First-principles data

At the SevenNet-0 (machine-learned potential) level, Sc2Zr6SO (#225) shows a ΔHf of -0.82 eV atom⁻¹.
According to DFT (r2SCAN), W3ReO12 (#107) has a density of 6.995 g/cm³, a unit-cell edge length a of 7.545 angstrom and a cell parameter along the c axis of 7.755 angstrom.
At the rSCAN level, MnAs (#194) shows a net magnetization of 1.55 μ_B/atom. Experimentally, MnAs (P63/mmc) has a saturation moment per atom of 1.725 μB (hexagonal NiAs-type, 4.2 K).
At the DFT (r2SCAN) level, Pt2Ag3 (#166) shows a ΔHf of -0.06 eV atom⁻¹.
At the mBJ level, Li8TiSnO8 (Amm2) shows a conduction-band effective mass of 1.00 m_e.
At the DFT (PBEsol) level, Zr5W3 (P4/mmm) (on the lattice of Ta5W3) shows an electronic density of states near the Fermi level (within about 0.2 eV) of 1.410 states/eV per atom.
According to DFT (r2SCAN), Zn5S3Se2 (R3m) has a theoretical energy gap of 2.02 eV.
At the DFT (r2SCAN) level, MgV2O5 (Cmcm) (-1.2% uniaxial strain along [001]) shows a net magnetization of 0.25 μ_B/atom.
At the OFR2 level, AlMoIrRh (Pmmm) shows an electronic density of states near the Fermi level (within about 0.2 eV) of 1.031 states/eV per atom and a mean Fermi velocity ⟨vF⟩ of 3.197 10⁵ m/s.
At the r²SCANh level, Li5SbO5 (#12) (lattice parameters set to Li5BiO5 values) shows a theoretical energy gap of 4.30 eV.
At the vdW-DF-C09 level, SrIr2Si2 (I4/mmm) (+3% uniaxial strain along [100]) shows a mean atomic volume of 17.7 Å³ per atom.
At the HSEsol level, Bi4STe5 (#8) (+0.75% shear, axes [010] and [001]) shows a theoretical energy gap of 0.82 eV.
At the hybrid DFT (HSE06) level, Na6Si2O7 (#13) (+2% biaxial strain in (001), no Poisson relaxation) shows a theoretical minimum direct band gap of 4.943 eV.
At the PET-OMat-S (machine-learned potential) level, Sc4Ge2N (#139) shows a wavenumber of the lowest-lying optical phonon at the Brillouin zone centre (negative if imaginary) of 116.2 1/cm.
According to SCAN+rVV10, SrNiF6 (#148) has a theoretical minimum direct band gap of 2.567 eV.
According to HSEsol, CdZnTe2 (P-4m2) (+3% uniaxial strain along [110], other dimensions held) has a theoretical minimum direct band gap of 1.427 eV and an optical transition energy (median) of 4.798 eV.
According to DFT (PBEsol), Hf4SnC3 (#194) has an optical reflectance for 589 nm light of 49.86 %, a n(589 nm) of 3.215, an extinction coefficient at 589 nm of 2.807, a n(193 nm) of 1.763 and an extinction coefficient at 193 nm of 1.829.
At the DFT (r2SCAN) level, L11 PtCu (R-3m) (+1.6% biaxial strain in the (10-10) plane, other dimensions held) shows an average nearest-neighbor distance ⟨dNN⟩ of 2.676 angstrom, a shortest bond length from Pt to its first coordination sphere of 2.676 angstrom and a longest center-to-vertex distance in the Pt coordination polyhedron of 2.761 angstrom.
At the DFT (PBEsol) level, MgHg4S2Se3 (R3m) (-1.5% biaxial strain in the (0001) plane) shows a theoretical energy gap of 0.00 eV.
According to QSGW, GaBN2 (#156) (-1% isotropic strain within the (0001) plane) has a theoretical minimum direct band gap of 5.497 eV.
According to MS-PBEl, VMnFeAl (#216) (remark: doubtful) has a ΔHf of -0.36 eV atom⁻¹.
According to DFT (PBEsol), MnNiAg6 (#139) (under 12 GPa) has a mean atomic volume of 14.5 Å³ per atom.
According to DFT (r2SCAN), In3GaTe2S2 (#22) (under 6 GPa) (remark: doubtful: the k-mesh, or the interpolation on it, may be too coarse) has a mean atomic volume of 24.2 Å³ per atom.
According to DFT (r2SCAN), cubic perovskite NaNbO3 (under 2 GPa) (remark: without LO-TO splitting) has a highest optical phonon frequency at Γ of 552 1/cm.
According to PBEsol+DMFT, YPt2NiGa4 (#166) has a largest screened d-shell local moment in the paramagnetic phase of 0.067 μB, a maximum instantaneous local moment of a d shell of 0.952 μB and a ratio of the quasiparticle effective mass to the band mass of 1.088.
At the DFT-LDA level, La4PbAsTe2 (P2/m) shows an electronic density of states near the Fermi level (within about 0.2 eV) of 0.347 states/eV per atom.
At the PET-MAD-S 1.6 (machine-learned potential) level, Ir4Hg3Si (#139) shows a ΔHf of 0.34 eV atom⁻¹.
At the PET-OMat-S (machine-learned potential) level, NaLiNb2S4 (P-3m1) shows a ΔHf of -1.27 eV atom⁻¹.
At the hybrid DFT (HSE06) level, Y2Mn3OsSi4 (P-4m2) shows a net magnetization of 1.12 μ_B/atom.
At the hybrid DFT (HSE06) level, LaAg5S4 (C2/m) shows a theoretical minimum direct band gap of 1.192 eV.
At the DFT-LDA level, SnHfWS6 (#156) shows an electronic density of states near the Fermi level (within about 0.2 eV) of 0.203 states/eV per atom.
At the GW (G0W0@PBE) level, 2H-GeC (-0.75% isotropic strain within the (0001) plane) shows a theoretical energy gap of 3.12 eV.